Q: What does r2SCAN give for Ca2Fe2(CO3)5 [No. 1]?
A: The calculated lowest direct bandgap is 1.91 eV.

Task: estimate the HSE06 result for CrPoAt [No. 11].
Answer: calculated lowest direct bandgap 1.16 eV

Q: What does HSE06 give for magnesium aluminium oxide spinel [No. 227]?
A: The calculated lowest direct bandgap is 7.19 eV.

Task: estimate the r2SCAN result for SrCoO2 [No. 31].
Answer: calculated lowest direct bandgap 1.27 eV

Q: What does HSE06 give for Ba5Ta2W2O13 [No. 63]?
A: The calculated lowest direct bandgap is 0.61 eV.

Q: What does r2SCANh give for Sr2SiS4 [No. 4]?
A: The calculated lowest direct bandgap is 3.98 eV, the calculated band gap including spin-orbit coupling is 3.96 eV, the crystal density is 3.09 g/cc and the energy relative to competing phases is 43 meV atom⁻¹.
Experimentally, Sr2SiS4 (P21/m) has an optical gap of 4.35 eV (roughly, the onset of absorption, at an unstated temperature, by diffuse reflectance, on a powder). Experimentally, Sr2SiS4 (monoclinic, P21/m) has a density of 3.23 g/cm³ (X-ray density).

Q: What does r2SCAN give for chromic sulfide [No. 167]?
A: The calculated lowest direct bandgap is 1.00 eV.
As measured, Cr2S3 (R-3) has a band gap of 0.98 eV (powder, UV-Vis absorption).

Task: estimate the r2SCAN+U result for MgSn2VO6 [No. 146].
Answer: calculated lowest direct bandgap 0.25 eV

Task: estimate the HSE06 result for Na2Cd12Se2S13 [No. 1].
Answer: calculated lowest direct bandgap 1.31 eV and calculated band gap including spin-orbit coupling 1.31 eV

Task: estimate the r2SCAN+rVV10 result for Ag3RuCl6 [No. 2].
Answer: calculated lowest direct bandgap 0.67 eV

Task: estimate the r2SCAN+U result for Ni2Al2O5 [No. 11].
Answer: calculated lowest direct bandgap 3.57 eV

Q: What does HSE06 give for Ga4VO8 [No. 12]?
A: The calculated lowest direct bandgap is 3.19 eV, the crystal density is 5.32 g/cc and the energy relative to competing phases is -6 meV atom⁻¹.

Q: What does HSE06 give for Cr3OsO6F2 [No. 71]?
A: The calculated lowest direct bandgap is 1.51 eV.

Task: estimate the HSE06+D3 result for Ti2OSe2 [No. 176].
Answer: calculated lowest direct bandgap 0.68 eV and crystal density 5.20 g/cc

Q: What does r2SCAN+U give for CuMgSnVO6 [No. 2]?
A: The calculated lowest direct bandgap is 0.23 eV.

Task: estimate the HSE06 result for AgZn2InSe4 [No. 82].
Answer: calculated lowest direct bandgap 1.44 eV